Computed values

* LuOs2Si2 (I4/mmm), +3% biaxial strain in the (100) plane: r²SCAN N(E) within ~0.2 eV of EF 0.580 states/eV per atom, total energy per atom referenced to zero strain 27.35 meV per atom, half-trace of the in-plane stress tensor (compression negative) 8.443 GPa
* monoclinic manganese thiophosphate (C2/m), +2.25% [010] uniaxial strain, lateral dimensions fixed: PBE0 calculated Eg 3.71 eV [lab value: unstrained MnPS3 (monoclinic, C2/m): band gap 3.0 eV]
* WMo3SeTe7 (Pm), +0.8% biaxial strain in the (001) plane: vdW-DF2 N(E) within ~0.4 eV of EF 0.353 states/eV per atom
* orthorhombic HfZrSi₂ (Cmmm): GGA-PBEsol (remark: doubtful: it includes the strain energy of another functional's geometry) E_f -0.58 eV/atom
* hexagonal Mn₃Ni₃AsP₂ (P6̄), biaxial ε∥ = +1.2%, (0001) plane: SevenNet-0 (machine-learned potential) volume per atom 12.1 A^3/atom
* trigonal Y₂MgSe₄ (P3m1), P = 1.5 GPa: MACE-MPA-0 (machine-learned potential) volume per atom 32.5 A^3/atom
* tetragonal yttrium oxide chloride, biaxial ε∥ = +1.5%, (001) plane: GGA-PBEsol calculated min. direct gap 4.979 eV
* C15 YIr2 (Fd-3m), -0.5% biaxial strain in the (001) plane: r²SCAN volume per atom 17.8 A^3/atom [lab value: unstrained YIr2 (Fd-3m): volume 17.58 Å³/atom (diffraction)]
* trigonal CaZnO₂ (P3m1), biaxial ε∥ = +1%, (0001) plane: GGA-PBEsol perpendicular strain ε⊥ along the (0001) normal -0.755 %
* cubic NaSnS₂ (Fd3̄m): GGA-PBEsol volume per atom 21.5 A^3/atom
* Bi₂In₂SeTe₅, sheet: GGA-PBE (remark: doubtful) electron affinity 4.53 eV
* tetragonal BAl₂N₂As (I4̄m2): rev-vdW-DF2 volume per atom 12.3 A^3/atom
* chalcopyrite CGSe: PET-MAD-S 1.6 (machine-learned potential) volume per atom 21.9 A^3/atom [lab value: volume 21.76 Å³/atom (293 K, diffraction)]
* Fe3Co2Ni (Cmmm), -0.75% biaxial strain in the (010) plane: GGA-PBE cell length a 3.878 Å, lattice parameter b 11.81 Å, unit-cell parameter c 2.982 Å, density ρ 8.364 g/cc, mean nearest-neighbour (NN) spacing 2.447 Å, smallest first-neighbour distance of cobalt 2.447 Å
* In2GaAlO6 (P-6m2), -1.5% biaxial strain in the (0001) plane: GGA-PBE perpendicular strain ε⊥ along the (0001) normal 1.327 %
* Pt3PdGeSi3 (Pm), -0.5% biaxial strain in the (100) plane: GGA-PBE N(E) within ~0.2 eV of EF 0.250 states/eV per atom, total energy per atom referenced to zero strain 0.546 meV per atom, half-trace of the in-plane stress tensor (compression negative) -1.163 GPa
* trigonal RuCoNiSi₆ (P3m1), P = 5 GPa: SevenNet-0 (machine-learned potential) volume per atom 13.4 A^3/atom
* monoclinic Zr₅CN₄ (C2/m), biaxial ε∥ = +1%, (001) plane: GGA-PBEsol first-shell Zr bond distance (max.) 2.335 Å, perpendicular strain ε⊥ along the (001) normal -0.566 %
* trigonal Ge₅C₇ (P3m1), biaxial ε∥ = -3%, (0001) plane: rVV10 cell length a 2.890 Å, unit-cell parameter c 18.67 Å, density ρ 5.498 g/cc, mean nearest-neighbour (NN) spacing 1.817 Å, smallest first-neighbour distance of carbon 1.496 Å, first-shell C bond distance (max.) 1.919 Å
* rhombohedral AuCuSn₂ (R3), ε_biax = +2% in the (0001) plane, all other strains zero: RPBE N(E) within ~0.4 eV of EF 0.412 states/eV per atom, total energy per atom referenced to zero strain 7.846 meV per atom, half-trace of the in-plane stress tensor (compression negative) 2.451 GPa
* tetragonal BaPbSn₂O₆ (P4/mmm), +1.2% [100]/[001] shear strain: HSE06@PBE calculated min. direct gap 3.591 eV
* half-Heusler lithium zinc arsenide (F4̄3m): SevenNet-l3i5 (machine-learned potential) bulk elastic modulus 53 GPa
* monoclinic ZrHfSiO₆ (P2), P = 1 GPa: GGA-PBEsol calculated min. direct gap 4.896 eV
* Mg4Sb2O (I4/mmm): SevenNet-l3i5 (machine-learned potential) lowest zone-center optical phonon frequency (negative if imaginary) 75.29 cm^-1
* GaAlNSb (P-6m2): GGA-PBE density ρ 4.504 g/cc, mean nearest-neighbour (NN) spacing 2.496 Å, cell length a 4.323 Å, unit-cell parameter c 5.296 Å, mean distance between the antimony site and the 5 closest atoms 2.557 Å
* trigonal MgCd₂ZnS₄ (P3m1), -2.4% uniaxial strain parallel to [112̄0]: GGA-PBEsol volume per atom 22.6 A^3/atom
* wurtzite gallium monoarsenide, biaxial ε∥ = -1%, (101̄0) plane: GGA-PBE calculated min. direct gap 0.222 eV [lab value: unstrained GaAs (F-43m): band gap 1.42 eV (300 K)]
* trigonal SiGe (P3m1), +3.6% uniaxial strain parallel to [112̄0]: Tersoff (force field) lowest zone-center optical phonon frequency (negative if imaginary) 76.01 cm^-1
* trigonal CuGe₂SnO₅ (P3m1), biaxial ε∥ = +1.5%, (0001) plane: GGA-PBE calculated Eg 0.00 eV
* orthorhombic CsPbSnBr₅ (Fmmm): DFT-LDA hole conductivity effective mass (directional harmonic mean) 1.200 m₀
* rhombohedral Hf₃Sn₃N₈ (R3): PET-OMat-S (machine-learned potential) volume per atom 15.6 A^3/atom
* Sn4S7Se (R3m), +3.6% biaxial strain in the (0001) plane: GGA-PBEsol cell length a 7.661 Å, unit-cell parameter c 17.60 Å, density ρ 4.333 g/cc, mean nearest-neighbour (NN) spacing 2.595 Å, smallest first-neighbour distance of selenium 2.733 Å, first-shell Se bond distance (max.) 2.733 Å